Calculated properties

## trigonal KTlTcF6 (P-31c, no. 163)
r2SCAN shifted to the HSE06 gap results
ordinary-ray index of refraction at a wavelength of 589 nm: 1.61
refractive index along the c axis at 589 nm: 1.59

## AlAm3S6 (Cmc21)
DFT-r2SCAN results
D(E_F) with spin-orbit interaction: 0.51 per eV per atom

## tetragonal SmTiGe (I4/mmm, no. 139)
DFT-r2SCAN results
remark: metallic, and in good metals electrons carry most of the heat
K/G: 1.57
P-wave velocity V_P: 4.84 km s⁻¹
transverse sound velocity: 2.84 km s⁻¹
mean sound velocity v_m: 3.15 km s⁻¹
Debye temperature: 334 K
theoretical minimum κ_L: 0.74 W m-1 K-1

## trigonal Na2NiTeO6 (P-31c, no. 163)
r2SCAN+U results
total magnetic moment per atom: 0.00 μ_B/atom

## CaCu6Ga2 (P4/mmm)
DFT-r2SCAN results
unscreened Drude plasma energy: 6.26 eV
minimum unscreened plasma energy over polarizations: 5.45 eV
lowest volume plasmon energy E_p: 12.86 eV
LSPR quality factor −ε′/ε″ (λ = 633 nm): 1.2
solar absorptance of an opaque sample: 24 %
visible light transmittance of a 10 nm film: 34 %

## rhombohedral Rb4HgBi2 (R-3m, no. 166)
r2SCAN+rVV10 shifted to the HSE06 gap results
refractive index in the long-wavelength limit: 2.56
high-frequency dielectric constant: 6.57
n(589 nm): 3.78
long-wavelength birefringence: 0.828
birefringence at 589 nm: 2.923
lowest photon energy with direct absorption coefficient α_dir ≥ 1 μm⁻¹: 1.52 eV

## monoclinic SbSCl9 (C2/m, no. 12)
r2SCAN+rVV10 shifted to the HSE06 gap results
lowest photon energy with direct absorption coefficient α_dir ≥ 1 μm⁻¹: 3.44 eV
computed onset–gap separation (E_onset − E_gap): 0.49 eV
lowest photon energy with direct absorption coefficient α_dir ≥ 10 μm⁻¹: 3.97 eV
direct contribution to the absorption coefficient at 589 nm: 0.00 per μm
theoretical maximum power conversion efficiency of a 0.5 μm thick solar cell from direct absorption: 1.7 %

## rhombohedral Rb2PbPu3O12 (R-3m, no. 166)
DFT-r2SCAN results
hole eff. mass (ab plane): 9.7 mₑ

## monoclinic RbBa2LaTe4 (P2/m, no. 10)
r2SCAN+rVV10 results
hole mass along the b-axis: 0.56 mₑ
effective mass of holes at an angle of 11° to [101]: 0.82 mₑ
effective mass of holes at an angle of 9° to [10−1]: 1.6 mₑ

## orthorhombic Pd3Bi2As (Cmc21, no. 36)
DFT-r2SCAN results
nearest-neighbour bond length d(Pd–As): 2.52 Å
nearest-neighbour bond length d(Pd–Bi): 2.79 Å

## monoclinic BiMn3(BO3)4 (C2, no. 5)
r2SCAN+U results
V/N: 10.3 Å3/atom

## orthorhombic Pr2Ta3O8Se2 (Pnnm, no. 58)
DFT-r2SCAN results
energy separation between the two highest valence bands: 0.00 eV

## DyFeSi (P4/nmm)
DFT-r2SCAN results
density of states at the Fermi energy: 0.81 per eV per atom

## MgMnSi4O10 (P4/ncc)
DFT-HSE06 results
computed bandgap energy: 4.41 eV

## monoclinic BaGaSbO5 (C2/c, no. 15)
DFT-r2SCAN results
number of electrons in occupied 5s states per Sb atom: 0.7
antimony 5s band centre (filled states only, valence band top at zero): -7.98 eV
number of electrons in occupied 5p states per Sb atom: 1.1
antimony 5p band centre (filled states only, valence band top at zero): -4.48 eV
number of electrons in occupied 2p states per O atom: 5.1
oxygen 2p band centre (filled states only, valence band top at zero): -1.90 eV

## rhombohedral HgCd4Te5 (R3m, no. 160)
r2SCAN shifted to the HSE06 gap with spin–orbit coupling results
refractive index in the long-wavelength limit: 2.88
high-frequency dielectric constant: 8.31
n(589 nm): 3.14
long-wavelength birefringence: 0.055
birefringence at 589 nm: 0.068
lowest photon energy with direct absorption coefficient α_dir ≥ 1 μm⁻¹: 0.78 eV

## La4N2Se3 (C2/m)
r2SCAN+rVV10 shifted to the HSE06 gap results
n at 589 nm along the indicatrix axis 25° from the crystallographic c axis: 2.75
b-axis refractive index at 589 nm: 2.80
refractive index at 589 nm in a direction 59° from the a axis: 2.85

## orthorhombic Mn2O3Br (Pnma, no. 62)
r2SCAN+U results
AFM ordering temperature (T_N): 151 K
mean-field ordering temperature: 285 K
Curie–Weiss temperature: 134 K
magnon bandwidth: 71 meV
spin-wave velocity v_sw (maximum): 6.7 km s⁻¹
slowest spin-wave velocity v_sw: 2.9 km s⁻¹

## orthorhombic NiPdAuIn (Pmmm, no. 47)
DFT-r2SCAN results
unscreened Drude plasma energy: 3.72 eV
minimum unscreened plasma energy over polarizations: 3.27 eV
LSPR quality factor −ε′/ε″ (λ = 633 nm): 0.29
solar absorptance of an opaque sample: 36 %
visible light transmittance of a 10 nm film: 22 %
width of the hyperbolic frequency range: 0.00 eV

## orthorhombic LiTlThSe3 (Cmcm, no. 63)
r2SCAN+rVV10 results
number of electrons in occupied 6s states per Tl atom: 1.9
thallium 6s band centre (filled states only, valence band top at zero): -4.06 eV
number of electrons in occupied 6p states per Tl atom: 0.9
number of electrons in occupied 6d states per Th atom: 2.3
number of electrons in occupied 5f states per Th atom: 0.6
thorium 5f band centre (filled states only, valence band top at zero): -1.06 eV

## orthorhombic NaCdAs (Pnma, no. 62)
DFT-r2SCAN results
V/N: 22.6 Å3/atom
observed: volume = 22.71 Å³/atom (diffraction)

## orthorhombic K2NaLiO2 (Ibam, no. 72)
DFT-r2SCAN results
density-of-states mass of conduction electrons: 0.45 mₑ
effective density of states in the conduction band at 300 K: 7.5e+18 cm^-3
CB1–CB2 separation: 1.01 eV
m_h*: 4.0 mₑ
m*_DOS,h: 5.3 mₑ
effective density of states in the valence band at 300 K: 3.1e+20 cm^-3

## monoclinic MgPSeS2 (C2/m, no. 12)
r2SCAN+rVV10 results
mean Bader charge on magnesium atoms: 1.69 e
mean Bader charge on phosphorus atoms: 0.98 e
mean Bader charge on selenium atoms: -0.69 e
mean Bader charge on sulfur atoms: -0.99 e

## trigonal LaGaSi2 (P-3m1, no. 164)
DFT-r2SCAN results
V/N: 21.6 Å3/atom

## monoclinic C12H12CuN2O6 (Cc, no. 9)
r2SCAN+rVV10 results
number of electrons in occupied 2p states per N atom: 3.6
nitrogen 2p band centre (filled states only, valence band top at zero): -5.23 eV
number of electrons in occupied 1s states per H atom: 0.6
hydrogen 1s band centre (filled states only, valence band top at zero): -6.49 eV
number of electrons in occupied 3d states per Cu atom: 9.3
copper 3d band centre (filled states only, valence band top at zero): -2.01 eV

## tetragonal SrLa2Cu2O6 (I4/mmm, no. 139)
DFT-r2SCAN results
energy above the convex hull: 8 meV per atom
cohesive energy: 5.66 eV per atom
mass density: 6.65 g cm⁻³

## hexagonal Cr4ZnGaC2 (P-6m2, no. 187)
DFT-r2SCAN results
width of the hyperbolic frequency range: 0.00 eV
avg. Im ε_inter for λ from 800 to 2500 nm: 37

## tetragonal Y3Ru2 (I4/mmm, no. 139)
r2SCAN+rVV10 results
ε_2^inter(3 eV): 13
ε_2^inter(5 eV): 8.2

## monoclinic Pd3Pt4Zn (C2/m, no. 12)
DFT-r2SCAN results
zz component of the Zn electric-field-gradient tensor in its principal axis system: -3.32 ×10²¹ V/m²
zinc electric field gradient (EFG) asymmetry parameter: 0.40
Zn quadrupolar coupling magnitude: 9.78 MHz
max. NQR freq. (Zn): 2.85 MHz

## orthorhombic Sc6RuIr5 (Cmmm, no. 65)
DFT-r2SCAN results
V/N: 16.5 Å3/atom

## Na4PuO5 (I4/m)
r2SCAN shifted to the HSE06 gap results
lowest photon energy with direct absorption coefficient α_dir ≥ 1 μm⁻¹: 3.10 eV
computed onset–gap separation (E_onset − E_gap): 0.24 eV
lowest photon energy with direct absorption coefficient α_dir ≥ 10 μm⁻¹: 4.16 eV
direct contribution to the absorption coefficient at 589 nm: 0.00 per μm
theoretical maximum power conversion efficiency of a 0.5 μm thick solar cell from direct absorption: 1.2 %

## orthorhombic KVPO4·H2O (Pmn21, no. 31)
r2SCAN+U results
E_form: -2.09 eV per atom